TbCo₂Si₂ (space group I4/mmm)
functional: DFT (r2SCAN)
volume: 14.5 Å³/atom
measured: volume = 14.82 Å³/atom (diffraction)

Mn₅Pd₆In (space group P2/m)
functional: DFT (r2SCAN)
free-carrier plasma frequency: 2.46 eV
r.m.s. Fermi speed: 2.78 ×10⁵ m/s
λ × ρ_0: 25.7 ×10⁻¹⁶ Ω m²
minimum plasma energy ħω_p: 2.28 eV
highest plasma frequency ω_p in any direction: 2.56 eV
ρλ product along the best axis: 23.8 ×10⁻¹⁶ Ω m²